{"formula": "AgNaS", "sg": "Cmme", "xc": "DD-RSH-CAM", "computed smallest direct gap [eV]": 4.378}
{"formula": "K₂RbCsS₂", "sg": "P4mm", "xc": "HSE12", "computed smallest direct gap [eV]": 3.482}
{"formula": "PbSiGe₆", "sg": "I4̄", "case": "+1% equibiaxial strain in (001)", "xc": "TASK", "computed smallest direct gap [eV]": 0.165}
{"formula": "SrMg3O4", "sg": "Cmmm", "case": "on the lattice of CaMg3O4", "xc": "mBJ", "computed smallest direct gap [eV]": 5.806}
{"formula": "potassium orthovanadate", "sg": "I4̄2m", "xc": "LDA+U", "computed smallest direct gap [eV]": 3.769}
{"formula": "ordered Si₀.₅Sn₀.₅", "sg": "Pmm2", "xc": "GW (G0W0@r2SCAN)", "computed smallest direct gap [eV]": 0.945}
{"formula": "CaAgAsS₄", "sg": "I4̄", "xc": "GW (G0W0@r2SCAN)", "computed smallest direct gap [eV]": 3.340}
{"formula": "PtCs₂F₄Cl₂", "sg": "I4/mmm", "case": "+2% uniaxial strain parallel to [001]", "xc": "LDA", "computed smallest direct gap [eV]": 1.896}
{"formula": "2H-Si₀.₅Ge₀.₅", "case": "(0001) biaxial strain, ε∥ = +2.4%, ε⊥ = 0", "xc": "mBJ", "computed smallest direct gap [eV]": 0.794}
{"formula": "V₂LuYO₈", "sg": "I4̄m2", "xc": "HISS", "computed smallest direct gap [eV]": 5.391, "hole mass (harmonic mean over directions) [m_e]": 4.224, "shear modulus (Hill average) [GPa]": 59.00, "Young's modulus (Hill average) [GPa]": 156.4, "elastic constant C11 [GPa]": 270.5, "elastic constant C12 [GPa]": 51.78}
{"formula": "BiAsSe₂Te", "sg": "P2₁/m", "case": "at 3 GPa", "xc": "HSE12s", "computed smallest direct gap [eV]": 0.525}
{"formula": "SnPbBa₂Se₃S", "sg": "Pm", "case": "+2% uniaxial strain parallel to [001]", "xc": "HSE06", "computed smallest direct gap [eV]": 1.802}
{"formula": "NbLaBa₂O₆", "sg": "R3̄", "xc": "revTPSS", "computed smallest direct gap [eV]": 3.215}
{"formula": "lanthanum aluminate", "sg": "Imma", "measured": "LaAlO3 (perovskite, R-3c): band gap = 5.6 eV", "xc": "DD-r2SCANH", "computed smallest direct gap [eV]": 6.125}
{"formula": "LaInRb₂I₆", "sg": "R3", "case": "at 1 GPa", "xc": "mBEEF", "computed smallest direct gap [eV]": 2.506}
{"formula": "Zn₅Hg₃S₅Se₃", "sg": "P3m1", "case": "-1.2% equibiaxial strain in (0001)", "xc": "r2SCAN", "remark": "doubtful: the gap is so narrow that the bands may be crossed or inverted", "computed smallest direct gap [eV]": 0.080}
{"formula": "calcium orthostannate", "sg": "Pbam", "measured": "band gap = 5.05 eV", "xc": "DD-RSH-CAM", "computed smallest direct gap [eV]": 6.145}
{"formula": "bismuth dioxide", "sg": "C2/c", "case": "+3% uniaxial strain parallel to [001]", "measured": "unstrained BiO2 (C2/c): optical gap = 2.0 eV (at an unstated temperature)", "xc": "PBEsol", "computed smallest direct gap [eV]": 1.425}
{"formula": "Pt₂CdZnMg₂O₈", "sg": "Imm2", "xc": "DD-RSH-CAM", "computed smallest direct gap [eV]": 3.991}
{"formula": "Zn₃CdSe₂Te₂", "sg": "P3m1", "xc": "r2SCAN+D3(BJ)+SOC", "computed smallest direct gap [eV]": 0.170}
{"formula": "Ga₂In₃AsSb₄", "sg": "Imm2", "xc": "HSE06", "computed smallest direct gap [eV]": 0.218}
{"formula": "Al₂Ga₃LuP₆", "sg": "P3m1", "xc": "HSE06", "computed smallest direct gap [eV]": 2.172}
{"formula": "AsSeBr", "sg": "P3m1", "xc": "r2SCAN0", "computed smallest direct gap [eV]": 2.311}
{"formula": "ZnCdSi₂SbP₃", "sg": "P1", "case": "at 8 GPa", "xc": "RS-DDH", "computed smallest direct gap [eV]": 1.353}
{"formula": "RbK4AuAs2", "sg": "R-3m", "xc": "HISS", "computed smallest direct gap [eV]": 1.986}
{"formula": "GaInSSe₂", "sg": "R3m", "xc": "HSE06+D3", "computed smallest direct gap [eV]": 1.531}
{"formula": "Sn₂Te₅", "sg": "C2/m", "xc": "HSE06", "computed smallest direct gap [eV]": 0.939, "hole mass (harmonic mean over directions) [m_e]": 0.133}
{"formula": "Pb₂SrBaO₆", "sg": "Imm2", "xc": "mBEEF", "computed smallest direct gap [eV]": 0.389}
{"formula": "strontium peroxide", "sg": "Immm", "case": "at 5 GPa", "xc": "PBEsol", "computed smallest direct gap [eV]": 2.192}
{"formula": "SnBaTeO₆", "sg": "P6̄c2", "xc": "GW (G0W0@HSE06)", "computed smallest direct gap [eV]": 5.892}
{"formula": "zinc sulfide", "sg": "P3m1", "case": "-1.5% equibiaxial strain in (101̄0)", "measured": "unstrained ZnS (β, F-43m): band gap = 3.66 eV", "xc": "HSE06", "computed smallest direct gap [eV]": 3.368, "energy relative to the unstrained cell [meV/atom]": 3.854, "mean in-plane stress, positive in tension [GPa]": -2.077}
{"formula": "Br3F", "sg": "Cmc21", "case": "at 2 GPa", "xc": "HSE06+D3", "computed smallest direct gap [eV]": 2.987}